Simulation summary

Within HSE06, Ag2 Mg1 Pt5 (space group I4/mmm) is found to have a calculated band gap of 0.00 eV.
Within HSE06, Ag3 In1 (space group I4/mmm) is found to have a calculated band gap of 0.00 eV.
a Ga2 Pd2 Pt1 Rh1(110) slab (space group Pmc21) (7.2 Å film) was studied in HSE06, where its calculated band gap equals 0.00 eV.
Within r2SCAN, As3 Bi1 (space group R-3m) (remark: doubtful: it relaxed to a cell whose proportions differ from the given one's by over 8%) is found to have a calculated band gap of 0.00 eV.
Within PBEsol, Nb1 Ni2 Se1 Te2 (space group P21/m) is found to have a calculated band gap of 0.00 eV.
Within mBEEF, Nd1 Ni1 Sb2 (space group P4/nmm) is found to have a calculated band gap of 0.00 eV.
A slab model of the (010) surface of Co3 O6 Rb1 (about 13 Å thick (on the ordered crystal's own axes)) was studied in HSE06, where its calculated band gap equals 0.00 eV.
A free-standing 2D crystal of Mo3 S2 Se8 W2 (space group Cm) (1 layer) was studied in HSE12s, where its calculated band gap equals 1.85 eV.
an Al3 Cu1 Ni1(11-20) slab (space group R3m) (5.5 Å film) was studied in r2SCAN, where its calculated band gap equals 0.00 eV.
Ni4 Rh1 (space group I4/mmm) was studied in optPBE-vdW, where its calculated band gap equals 0.00 eV.
Within r2SCAN, Li1 O2 Ta1 (space group P63/mmc) is found to have a calculated band gap of 2.11 eV.
Heusler SmCu2In was studied in PBEsol (remark: not the ground state), where its calculated band gap equals 0.00 eV.
UBi2O6 (space group P-3m1) was studied in HSE06, where its calculated band gap equals 3.25 eV.
Ag8 Al3 (space group C2/m) was studied in HSE06, where its calculated band gap equals 0.00 eV.
Within PBEsol, a Ni1 P2 Si1(11-20) slab (space group P3m1) (6.9 Å film) is found to have a calculated band gap of 0.00 eV.
Within HSEsol+SOC, Cu2 Hf1 Sc3 (space group P4/mmm) is found to have a calculated band gap of 0.00 eV.
Within LDA (VWN), TiPo (space group P63/mmc) is found to have a calculated band gap of 0.00 eV.
Within HISS, the (110) surface of La5Ga4Al (space group P4/mmm) (10.5 Å film) is found to have a calculated band gap of 0.00 eV.
Ge1 Mg2 Se4 (space group Fd-3m) was studied in PBEsol+D3, where its calculated band gap equals 0.00 eV. When Ge1 Mg2 Se4 (orthorhombic, Pnma) is measured, the band gap is 2.02 eV (single crystal).
A free-standing 2D crystal of Bi1 Sb2 Te4 (space group R-3m) (2 layers) was studied in LDA, where its calculated band gap equals 0.00 eV.
Within GAM, Ag1 In1 O1 S1 (space group P2/m) (remark: doubtful: the gap is so narrow that the bands may be crossed or inverted) is found to have a calculated band gap of 0.13 eV.
Ca3ZnN (space group Pm-3m) was studied in HSE06, where its calculated band gap equals 0.00 eV.
a Fe1 Pt5(110) slab (space group P4/mmm) (7.7 Å film) was studied in PBEsol+DMFT, where its calculated band gap equals 0.00 eV.
Within sX-LDA, a calcium pyroniobate(110) slab (space group C2/m) (10.9 Å film) is found to have a calculated band gap of 5.42 eV. Measurements on bulk Ca2Nb2O7 (phase not stated) find a band gap of 4.3 eV (powder).
A free-standing 2D crystal of manganese disulfide (space group P63mc) (1 layer) was studied in LDA, where its calculated band gap equals 0.00 eV. In the lab, bulk MnS2 (Pa-3) shows a band gap of 2.0 eV (approximate value quoted from Zhou et al.).
Ge2 Ni1 Ti1 (space group P4/nmm) was studied in HISS, where its calculated band gap equals 0.00 eV.
Within SCAN+rVV10, an Al4 Au1 Pd1 Y2(010) slab (space group Amm2) (8.7 Å film) is found to have a calculated band gap of 0.00 eV.
Within PBEsol, Al3 As1 Sb2 (space group I-4m2) is found to have a calculated band gap of 0.89 eV.
lanthanum tantalate (space group C2/c) was studied in HSE06, where its calculated band gap equals 5.63 eV.
Within LDA, a Cu1 La2 Si1(11-20) slab (space group R3m) (8.4 Å film) is found to have a calculated band gap of 0.00 eV.
A (010) film of FePd5 (about 11 Å thick, with Ni for the outermost Pd) was studied in HSE06, where its calculated band gap equals 0.00 eV.
Al1 Cu3 Ni4 (space group I4/mmm) was studied in HSE06, where its calculated band gap equals 0.00 eV.